Calculated properties

Formula & Space group & Case & Functional & Remark & Volume per atom [Å3/atom] & experiment \\
\hline
post-perovskite MgGeO$_3$ & Cmcm, orthorhombic & +1% biaxial strain in the (100) plane & rigid-ion Morse (force field) & - & 9.5 & unstrained MgGeO3 (C2/c): volume 10.88 Å³/atom (293 K, diffraction) \\
ZrTiO$_4$ & Pmc2$_1$, orthorhombic & - & PET-OMAD-S (machine-learned potential) & - & 18.4 & - \\
Be$_4$SeO$_7$ & F$\bar{4}$3m, cubic & - & DFT-LDA & - & 8.3 & - \\
Mg$_2$ZnCdPt$_2$O$_8$ & Imm2, orthorhombic & - & HSE & - & 11.6 & - \\
Ti$_2$SnO$_6$ & Ima2, orthorhombic & - & r²SCAN & doubtful: two programs disagree under PBEsol & 18.3 & - \\
FrK$_2$I$_2$Br & Cm, monoclinic & - & GGA-PBEsol & - & 44.9 & - \\
GaAlP$_2$ & R3m, rhombohedral & at 3 GPa & GGA-PBEsol & - & 19.6 & - \\
IrPt3 & Pmmm & - & r²SCAN & - & 15.1 & - \\
Ba4Si2Se3S5 & P1 & - & GGA-PBEsol & - & 27.1 & - \\
PtCoCuAl$_2$ & Cm, monoclinic & - & GGA-PBEsol & - & 14.1 & - \\
Ti$_3$In & I4/mmm, tetragonal & -1% uniaxial strain along [001] & HSE & - & 17.8 & - \\
CaMg$_3$SnN$_4$ & Cm, monoclinic & - & GGA-PBEsol & - & 13.7 & - \\